CsMnSe2 (No. 119) by HSE06 (remark: without LO-TO splitting) → highest optical phonon frequency at Γ 235 cm-1
Bi3InO (Pm-3m) by HSE06 (remark: without LO-TO splitting) → highest optical phonon frequency at Γ 71 cm-1
WAl5 (No. 155), +3.6% uniaxial strain along [1-100], other dimensions held by PBEsol (remark: without LO-TO splitting) → highest optical phonon frequency at Γ 390 cm-1
LuInV2O8 (No. 119) by CHGNet 0.3.0 (machine-learned potential) (remark: without LO-TO splitting) → highest optical phonon frequency at Γ 875 cm-1
TiAu2Cu (No. 99) by SevenNet-l3i5 (machine-learned potential) (remark: without LO-TO splitting) → highest optical phonon frequency at Γ 222 cm-1
LiO (P42/mnm), at 6 GPa by r2SCAN (remark: without LO-TO splitting) → highest optical phonon frequency at Γ 885 cm-1 [observed: LiO (P63/mmc) at ambient pressure: highest zone-centre phonon 790 cm⁻¹ (powder, Raman)]
alpha-cristobalite GeO2, +3% biaxial strain in the (110) plane by r2SCAN (remark: without LO-TO splitting) → highest optical phonon frequency at Γ 955 cm-1 [observed: unstrained GeO2 (rutile-type, P42/mnm): highest zone-centre phonon 873 cm⁻¹ (300 K, micro-Raman spectroscopy)]
C2CdN2S2 (No. 14) by r2SCAN+D3(BJ) (remark: without LO-TO splitting) → highest optical phonon frequency at Γ 2174 cm-1
Ca3In2O6 (No. 139) by r2SCAN+D3(BJ) (remark: without LO-TO splitting) → highest optical phonon frequency at Γ 698 cm-1
ordered Cd0.75Zn0.25Se0.75Te0.25 (No. 8) by PBEsol (remark: without LO-TO splitting) → highest optical phonon frequency at Γ 197 cm-1
SrTi2N3 (No. 71) by PBEsol (remark: without LO-TO splitting) → highest optical phonon frequency at Γ 625 cm-1
Nb6Pt3CuNi2 (No. 12), at 20 GPa by PET-OMAD-S (machine-learned potential) (remark: without LO-TO splitting) → highest optical phonon frequency at Γ 304 cm-1
ordered YHg0.75Zn0.25 (No. 123), at 8 GPa by r2SCAN (remark: without LO-TO splitting) → highest optical phonon frequency at Γ 175 cm-1
B2 TiRh (Pm-3m) by HSE06 (remark: without LO-TO splitting) → highest optical phonon frequency at Γ 185 cm-1
Cs2FBr (R-3m) by r2SCAN (remark: without LO-TO splitting) → highest optical phonon frequency at Γ 152 cm-1
TaNb3Au2 (Amm2), on the lattice of TaMo3Au2 by PBEsol (remark: without LO-TO splitting) → highest optical phonon frequency at Γ 258 cm-1